Co (Im-3m) was studied in OFR2, where its average volume per atom equals 10.7 A^3/atom. As measured, Co (Fm-3m) has a volume of 11.13 Å³/atom (diffraction).
Within r2SCAN meta-GGA, VTiB4 (No. 191) is found to have an average volume per atom of 8.1 A^3/atom.
Within r2SCAN+rVV10, CuAg2SbTe4 (No. 121) is found to have an average volume per atom of 30.7 A^3/atom.
MgTaOs2 (Fm-3m) was studied in r2SCAN meta-GGA, where its average volume per atom equals 15.3 A^3/atom.
In2Y2S (No. 166) was studied in r2SCAN meta-GGA, where its average volume per atom equals 26.5 A^3/atom.
Within HSE06 hybrid DFT, SnAlNaSe4 (No. 82) is found to have an average volume per atom of 30.0 A^3/atom.
NbLi5O5 (No. 12) was studied in HSE06 hybrid DFT, where its average volume per atom equals 9.8 A^3/atom.
Within HSE06 hybrid DFT, In4Sb3P (No. 25) is found to have an average volume per atom of 32.5 A^3/atom.
Hf4CdC3 (P63/mmc) was studied in r2SCAN meta-GGA, where its average volume per atom equals 15.1 A^3/atom.
Within r2SCAN meta-GGA, β-BeO2H2 is found to have an average volume per atom of 7.3 A^3/atom. When it is measured, the volume is 7.38 Å³/atom (diffraction).
Within r2SCAN+rVV10, Cd3HgTe4 (No. 121) is found to have an average volume per atom of 34.6 A^3/atom.
Within r2SCAN meta-GGA, Ga4V2O9 (P-3c1) is found to have an average volume per atom of 9.8 A^3/atom.
KGe2N3 (No. 36) was studied in r2SCAN+rVV10, where its average volume per atom equals 13.0 A^3/atom.
Within r2SCANh, Ga2Ag2Se3S (No. 5) is found to have an average volume per atom of 23.9 A^3/atom.
Within r2SCAN+U, β-Fe2O3 is found to have an average volume per atom of 10.4 A^3/atom. When Fe2O3 (R-3c) is measured, the volume is 10.04 Å³/atom (diffraction).
Within r2SCAN+rVV10, BiN9 (No. 2) is found to have an average volume per atom of 13.4 A^3/atom.